Computed values

compound & symmetry & case & theory & remark & result & expt. \\
\hline
KF & Fm-3m & - & HSE06+D3 & - & high-frequency dielectric constant 1.91 & electronic permittivity 1.85 \\
AlB2-type YB₂ & - & - & DFT-r2SCAN & - & enthalpy of formation -0.63 eV per atom & - \\
K2NiF4-type Sr₂RuO₄ & - & - & r²SCAN+D4 & - & total magnetic moment per atom 0.29 μB per atom & - \\
orthorhombic PdSe₂ & - & - & r²SCAN0 & - & highest zone-centre mode frequency (LO/TO splitting included) 293 cm⁻¹ & - \\
orthorhombic AgVO₂(IO₃)₂ & Pccn, #56 & - & PBE+U & - & average volume per atom 15.2 Å³/atom & - \\
rhombohedral BiI₃ & R3̄, #148 & - & RPBE & it relaxed far from the starting structure & enthalpy of formation -0.51 eV per atom & formation enthalpy -151 kJ/mol (298 K) \\
crednerite CuMnO₂ & - & - & revPBE+D3 & - & K0 116 GPa & bulk modulus 116 GPa (monoclinic distorted delafossite, powder, synchrotron XRD in diamond anvil cell) \\
cubic Ag₂MoO₄ & Fd3̄m, #227 & - & PBE+D3 & D3 may have made this false; of the electrons alone, at long wavelengths & n 2.30; n_max − n_min 0.000 & - \\
tetragonal SrAuSi₃ & I4mm, #107 & - & DFT-PBE & - & average volume per atom 19.8 Å³/atom & - \\
monoclinic SrMgF₄ & P2₁, #4 & - & PBE+D3 & - & average volume per atom 13.5 Å³/atom & volume 13.20 Å³/atom (150 K, diffraction) \\
PdH & Fm-3m & - & vdW-DF-cx & - & average volume per atom 8.5 Å³/atom & volume 8.52 Å³/atom (diffraction) \\
tetragonal Mn₂B & I4/mcm, #140 & - & DFT-r2SCAN & - & unit cell dimension a 5.102 Å; c 4.235 Å & a = 5.148, c = 4.208 Å (CuAl2 type, X-ray diffraction) \\
alpha-MgH₂ & P4₂/mnm, #136 & - & DFT-HSE06 & - & computed smallest direct gap 5.78 eV & - \\
zircon-type TbPO₄ & - & - & DFT-r2SCAN & without LO-TO splitting & highest-frequency Γ mode without LO–TO splitting 1055 cm⁻¹ & highest zone-centre phonon 1049 cm⁻¹ (zircon, single crystal, 298 K, highest Raman-active mode, B1g internal; 11 of 12 expected Raman modes observed, polarized Raman) \\
zinc-blende CuCl & F-43m & - & MS2 & - & enthalpy of formation -0.28 eV per atom & formation enthalpy -137.2 kJ/mol (nantokite, 298 K) \\
triclinic Ba₂B₁₀O₁₇ & P1̄, #2 & - & revPBE+D3 & - & enthalpy of formation -2.51 eV per atom & - \\
sulvanite Cu₃NbS₄ & P4̄3m, #215 & geometry optimized with r2SCAN & PBEsol with ACBN0's U's & - & computed band gap 2.07 eV & - \\
HgSb4S8 & C2/c & on the r2SCAN+rVV10 structure & HSE06 with spin-orbit coupling & - & computed band gap 1.70 eV & band gap 1.6 eV (295 K, p-type) \\
alpha-CdSO4 & Pmn21 & - & SCAN & - & unit cell dimension a 6.562 Å; cell length b 4.692 Å; c 4.716 Å & a = 6.558, b = 4.698, c = 4.719 Å (diffraction, on the paper's own axes) \\
CaF2 & Fm-3m & - & DFT-r2SCAN & - & elastic stiffness c66 35.6 GPa & C66 33.8 GPa (fluorite, single crystal) \\
orthorhombic CuSe₃Br & Pmna, #53 & - & vdW-DF3-opt2 & - & enthalpy of formation -0.13 eV per atom & - \\
B3 AlP & - & - & rev-vdW-DF2 & - & aggregate shear modulus 47.1 GPa; E_iso 119 GPa; orientation-averaged Poisson's ratio 0.264; elastic stiffness c11 126 GPa; elastic stiffness c12 63.1 GPa; elastic stiffness c13 63.1 GPa & - \\
ZrPd & Cmcm & - & DFT-PBEsol & - & average volume per atom 18.5 Å³/atom & - \\
LiNiPO4 & Pnma & - & r²SCAN+D4 & - & site-resolved spin magnetic moment of Ni 1.67 μB & ordered moment 2.2 μB (olivine, for Ni) \\
Sr2InNbO6 & P21/c & - & DFT-PBEsol & - & ε(0) 26.1 & Sr2InNbO6 (phase not stated): static permittivity 26 (ceramic, microwave frequency) \\
rhombohedral RbBO₂ & R3̄c, #167 & - & LAK & - & enthalpy of formation -2.45 eV per atom & formation enthalpy -971 kJ/mol (298 K) \\
olivine LiMnPO₄ & - & - & revPBE+D3 & D3 may have made this false; in its own antiferromagnetic order & total magnetic moment per atom 0.00 μB per atom & - \\
tetragonal LiYF₄ & I4₁/a, #88 & - & vdW-DF2 & without LO-TO splitting & highest-frequency Γ mode without LO–TO splitting 452 cm⁻¹ & highest zone-centre phonon 447 cm⁻¹ (Raman) \\
C15 YFe2 & Fd-3m & - & r²SCAN0 & - & enthalpy of formation 0.11 eV per atom & - \\
BaSnS2 & P21/c & - & DFT (LDA) & - & computed smallest direct gap 1.72 eV & band gap 2.4 eV (monoclinic) \\
CsCl-type CsI & Pm-3m & - & DFT-HSE06 & - & computed smallest direct gap 4.81 eV & optical gap 5.88 eV (9 K, three-photon spectroscopy) \\
hcp Tm & - & - & RPBE & - & average volume per atom 31.7 Å³/atom & volume 30.10 Å³/atom (diffraction) \\